Calculated properties

Compound  Space group  Case  experimental value  Method  Remark  Result
Pt₂Sn₂TaSe₁₀  C2/m, No. 12  -  -  r2SCAN+D3(BJ)  -  volume 23.8 Å³/atom
TiGeSe  P4/nmm, No. 129  -  -  LDA  -  formation energy -0.90 eV/atom
carbon dioxide  P4₂/mnm, No. 136  -  -  r2SCAN+rVV10  doubtful  lattice constant a 4.194 Å
W2TiMoS8  P3m1  +0.8% biaxial strain in the (0001) plane  -  r2SCAN+rVV10  -  lattice constant a 3.234 Å; lattice constant c 24.62 Å; density 5.716 g/cm³; mean distance to the nearest neighbour 2.417 Å; shortest distance from W to its first shell of neighbours 2.421 Å; longest distance from W to its first shell of neighbours 2.422 Å
MgScZn  P4/nmm  -  -  PET-OMat-S (machine-learned potential)  -  shear modulus (Hill average) 33.11 GPa; Young's modulus (Hill average) 81.96 GPa; elastic constant C11 78.76 GPa; elastic constant C12 33.23 GPa; elastic constant C13 42.59 GPa; elastic constant C33 74.93 GPa
NiCu2Sn4  R-3m  -  -  r²SCAN  -  volume 19.5 Å³/atom
PbHfSiO5  C2/c  -0.75% biaxial strain in the (100) plane  -  r²SCAN  -  longest distance from O to its first shell of neighbours 1.984 Å; strain normal to the (100) plane 0.321 %
Ti₂ZrHfO₈  Cm, No. 8  (001) in-plane biaxial strain of -1.6%  -  BLYP  -  calculated smallest direct gap 3.008 eV
HgZnCuBSe₄  I-4, No. 82  -1% strain applied along the [100] axis  -  HSE  -  volume 21.0 Å³/atom
Ti3MoCu3  R3m  at 3 GPa  -  SOGGA  -  density of states within about 0.2 eV of the Fermi level 0.941 states/eV per atom
Nb5B6  Cmmm  +0.5% uniaxial strain along [010]  -  CHGNet 0.3.0 (machine-learned potential)  -  energy relative to the unstrained cell 0.148 meV/atom; uniaxial stress, positive in tension 0.839 GPa
ordered TlBr₀.₈I₀.₂  C2/m, No. 12  (001) in-plane biaxial strain of -1.5%  -  GGA-PBEsol  doubtful  electron effective mass 0.29 m_e
B2 PdTi  -  under 7.5 GPa  -  GGA-PBEsol  -  density of states within about 0.2 eV of the Fermi level 1.481 states/eV per atom; mean Fermi velocity 3.742 10⁵ m/s
AuFeSb₄  P2/m, No. 10  (001) in-plane biaxial strain of -1.5%  -  r²SCAN  -  lattice constant a 5.298 Å; lattice constant b 3.857 Å; lattice constant c 6.581 Å; density 9.137 g/cm³; mean distance to the nearest neighbour 2.527 Å; shortest distance from Fe to its first shell of neighbours 2.448 Å
InGeP  R3m, No. 160  -  -  r²SCAN  -  density of states within about 0.2 eV of the Fermi level 0.287 states/eV per atom; mean Fermi velocity 8.161 10⁵ m/s; energy relative to the P63mc structure -1.30 meV/atom
C₁₀H₇F₂N₃O  P-1, No. 2  under 1.5 GPa  -  HSE03  -  calculated smallest direct gap 3.955 eV
Ba2VO3  C2/m  -  -  GGA-PBEsol  -  transverse speed of sound in a polycrystal 2.855 km/s; elastic Debye temperature 379.8 K
NiCo₃  P-6m2, No. 187  (0001) in-plane biaxial strain of +0.5%  -  WC  -  density of states within about 0.2 eV of the Fermi level 0.980 states/eV per atom; mean Fermi velocity 2.991 10⁵ m/s; spin polarisation near the Fermi level -68.31 %; largest spin moment on one atom 1.686 μB
InVHf₂  P4/mmm, No. 123  -  -  N12  -  formation energy -0.10 eV/atom
B2 nickel monoaluminide  Pm-3m, No. 221  -  volume = 11.96 Å³/atom (diffraction)  r²SCAN  -  volume 11.7 Å³/atom
C₂H₈IN  C2/m, No. 12  under 1.5 GPa  -  HSE06+D3(BJ)  doubtful  hole mass (harmonic mean over directions) 1.500 m_e
Al₃Ga₃Sb₂PAs₃  Cm, No. 8  -  -  HSE  -  shortest distance from P to its first shell of neighbours 2.359 Å; longest distance from P to its first shell of neighbours 2.435 Å
RbKAs6  I422  -  -  GGA-PBEsol  -  calculated band gap 0.00 eV
C₂H₄N₂Se₂  P2₁/c, No. 14  under 1 GPa  -  DD-r2SCANH  -  calculated band gap 3.44 eV
La₂SiO₂  I4/mmm, No. 139  -  -  r²SCAN  -  density of states within about 0.2 eV of the Fermi level 0.755 states/eV per atom
Ni₅MgBaP₂  P4/mmm, No. 123  -  -  LDA  -  density of states within about 0.2 eV of the Fermi level 0.670 states/eV per atom
WTaHfN₃  P3m1, No. 156  -  -  r²SCAN  -  density 15.06 g/cm³; mean distance to the nearest neighbour 2.195 Å; lattice constant a 3.098 Å; lattice constant c 7.767 Å; mean distance from the W site to its 6 nearest neighbours 2.204 Å
MoReSe4  -  sheet  -  GGA-PBEsol  -  work function 4.34 eV
Bi₂NiMn₆  P-62m, No. 189  (10-10) in-plane biaxial strain of -1%  -  HSE03  doubtful  magnetic moment 0.05 μB/atom
MnSi₆  Cmcm, No. 63  -  -  r²SCAN  -  density 3.971 g/cm³; mean distance to the nearest neighbour 2.390 Å; lattice constant a 7.562 Å; lattice constant b 5.550 Å; lattice constant c 8.905 Å; mean distance from the Si site to its 11 nearest neighbours 2.671 Å
Mg2C3  Pnnm  -1% biaxial strain in the (001) plane  -  HSE06+BSE  -  binding energy of the lowest direct exciton 0.699 eV; energy of the lowest bright exciton 3.050 eV; refractive index at 589 nm with excitons 2.603
Na3PuO4  Fmmm  +3.6% biaxial strain in the (001) plane  -  PBEsol+U+D4  -  magnetic moment 0.38 μB/atom